DFT results

At the PET-MAD-S 1.6+D3(BJ) (machine-learned potential) level, gallium orthotantalate(001) (space group C2/m, #12) (t_film = 6.4 Å) shows a surface energy γ of 0.72 J/m^2.
At the DFT (r2SCAN) level, a Cl-for-O substitution (Cl_O) (4-fold site) in Na4MoN2O2 (space group P-1, #2) (on 1 of 8 sublattice sites) shows a substitution energy of 2.54 eV.
At the DFT-LDA level, Mn2Co4Au2N (space group I4/mmm, #139) shows a theoretical band gap of 0.00 eV.
According to r2SCAN+rVV10, a sheet of Bi2SSe2 (space group R3m) (1 layer) has a cleaving energy of 0.30 J/m^2.
At the r2SCAN+rVV10 level, a Ga-for-Al substitution (Ga_Al) in ScCr2AlS6 (space group R3, #146) (on 1 of 4 sublattice sites) shows a net magnetic moment of the simulation cell (spin only) of 24 μ_B and a maximum local spin moment of 2.886 μ_B.
At the hybrid DFT (HSE06) level, L21 MnCo2Ge shows a N(E) within ~0.4 eV of E_F of 0.371 states/eV per atom, a spin polarization P close to the Fermi level of -8.42 % and a maximum local spin moment of 3.569 μ_B. Experimentally, it has an ordered moment of 3.25 μB (for Mn, XMCD).
According to r2SCAN+SOC, a P-for-N substitution (P_N) (next to 4 Hf, 1 Mo and 1 Ti) in Hf2TiMoN2 (space group Amm2, #38) (on 1 of 8 sublattice sites) has a N(E) within ~0.4 eV of E_F of 0.539 states/eV per atom.
At the r2SCAN+D3(BJ) level, CsCl-type caesium hydride(110) (t_film = 15.8 Å) shows an ionisation energy of 3.03 eV.
At the DFT (PBEsol) level, CoNi (space group P-6m2, #187) shows a magnetization M of 1.15 Bohr magnetons per atom. As measured, Co0.5Ni0.5 (alloy, Fm-3m) has a saturation moment per atom of 1.14 μB.
At the HISS level, RuPtNiAl3 (space group P4mm, #99) shows a N(E) within ~0.2 eV of E_F of 0.199 states/eV per atom.
According to r2SCAN+rVV10+SOC, an Au-for-Pt substitution (Au_Pt) in Zr2PtNi2 (space group P4/mbm, #127) (on 1 of 6 sublattice sites) has a substitution energy of 0.63 eV.
According to DFT (r2SCAN), a neutral vacancy on the Ni sublattice (V_Ni) in Zr2RhNiCu2In2 (space group P-4m2, #115) (32 atoms/cell) has a N(E) within ~0.4 eV of E_F of 0.551 states/eV per atom.
At the HSE12s level, TaVSi (space group Pnma, #62) shows a theoretical band gap of 0.00 eV.
According to DFT (PBEsol), a Re-for-Cd substitution (Re_Cd) in zinc-blende cadmium(II) telluride (space group F-43m, #216) (on 1 of 16 sublattice sites) has a unit cell dimension a of 6.470 angstrom, a mean dopant–neighbour distance over the 4 closest atoms of 2.569 angstrom and a ΔV/V (per-atom volumes) of -0.868 %.
According to r2SCAN+D3(BJ), an ultrathin sheet of HfTeSe4 (space group P2/m, #10) (1L) has a mean nearest-neighbour (NN) spacing of 2.701 angstrom, a thickness between the outermost atoms of 3.188 angstrom, a unit cell dimension a of 3.839 angstrom and a b-axis length of 6.791 angstrom.
At the r2SCAN+rVV10 level, C14 HfMn2 (space group P63/mmc) shows a N(E) within ~0.4 eV of E_F of 0.774 states/eV per atom, a spin polarization P close to the Fermi level of 26.88 % and a maximum local spin moment of 2.397 μ_B.
At the hybrid DFT (HSE06) level, neutral interstitial Cr (Cr_i) in K3CrH6 (space group Fm-3m, #225) (40 atoms/cell) (remark: doubtful) shows a theoretical largest gap near E_F of 0.890 eV.
At the DFT-LDA level, Sc3Hf (space group Pmmn, #59) (remark: doubtful: it includes the strain energy of another functional's geometry) shows a ΔH_f of 0.06 eV per atom.
At the DFT (PBEsol) level, a Re-for-Sc substitution (Re_Sc) in discandium carbide (space group P-3m1, #164) (on 1 of 18 sublattice sites) shows a N(E) within ~0.4 eV of E_F of 0.854 states/eV per atom.
At the HISS level, Ta11Ru (space group Immm, #71) shows a theoretical band gap of 0.00 eV.
According to DFT (r2SCAN), an ultrathin sheet of V2Se3 has an electron work function of 5.14 eV.
According to DFT (PBEsol), Sc8C2O (space group C2/m) has an incompressibility of 89 GPa.
At the HSE12 level, the (010) surface of Ga5P4Sb (space group Cm) (5.9 Å film) shows an E_vac − E_CBM of 4.59 eV.
According to DFT (PBEsol), LiGaMn2O6 (space group R3, #146) has an incompressibility of 192 GPa.
According to HISS, Pd3In(311) (space group Pm-3m, #221) (t_film = 4.8 Å) has a N(E) within ~0.2 eV of E_F of 0.300 states/eV per atom.
At the PET-OMat-S (machine-learned potential) level, SrRuSn3(100) (space group I4mm, #107) (t_film = 9.6 Å) shows a surface energy γ of 0.65 J/m^2.
According to r2SCAN+SOC, Zr2S3(11-20) (space group R-3, #148) (t_film = 12.3 Å) (remark: doubtful: it includes the strain energy of another functional's geometry) has a surface energy γ of 0.83 J/m^2.
At the hybrid DFT (HSE06) level, Ge substituting for Ga in a sheet of HgGaTeI (1 in 9) (remark: doubtful) shows an ionisation energy of 4.48 eV.
At the DFT-LDA level, Ba substituting for La in La2Ni2Au (space group Cmmm) (25% Ba) shows a N(E) within ~0.4 eV of E_F of 0.769 states/eV per atom.
According to hybrid DFT (HSE06), CaPt3Al2 (space group P6/mmm, #191) has a ΔH_f of -1.18 eV per atom.
According to PET-OMAD-S+D3(BJ) (machine-learned potential), Ba4Pd2TeS (space group Imma, #74) has a polycrystalline transverse sound velocity of 1.847 km/s and a Debye temperature from elastic constants of 190.2 K.
At the HISS level, a P-for-Sb substitution (P_Sb) in pyrochlore calcium pyroantimonate (on 1 of 8 sublattice sites) shows a theoretical largest gap near E_F of 2.321 eV and a theoretical HOMO-LUMO energy gap ΔE_HL of 2.321 eV. In the lab, undoped Ca2Sb2O7 (Imma) shows a band gap of 3.6 eV (powder).